formula, symmetry, system, theory, remark, result, measured
orthorhombic Fe₂GaN₃, "Imm2, orthorhombic", ε_biax = +2.4% in the (100) plane, WC, -, density of states within about 0.2 eV of the Fermi level 0.680 states/eV per atom, -
rhombohedral CdPbO₃, "R32, rhombohedral", -, WC, doubtful: it includes the strain energy of another functional's geometry, formation energy -0.99 eV/atom, -
monoclinic ordered Sn₀.₅Si₀.₅O₂, "Cc, monoclinic", -, DFT (PBE), -, volume 18.0 Å³/atom, -
rhombohedral ordered In₀.₄Ga₀.₂Al₀.₄N, "R3m, rhombohedral", -, DFT (PBEsol), -, hole mass (harmonic mean over directions) 0.435 m_e, -
NaNbO3, R3c, +1.5% uniaxial strain along [0001], DFT (PBE), -, volume 12.4 Å³/atom, "unstrained NaNbO3 (R3c): volume = 11.93 Å³/atom (84 K, diffraction)"
monoclinic LaTi₂SbO₆, "Cm, monoclinic", -, DFT (PBEsol), -, shortest distance from Sb to its first shell of neighbours 2.182 Å; longest distance from Sb to its first shell of neighbours 2.182 Å, -
β-Ge3N4, P63/m, -, DFT (PBE), -, volume 12.9 Å³/atom, -
monoclinic NaYC₂O₆, "C2, monoclinic", -, MACE-MPA-0 (machine-learned potential), without LO-TO splitting, highest zone-center phonon frequency 1458 cm-1, -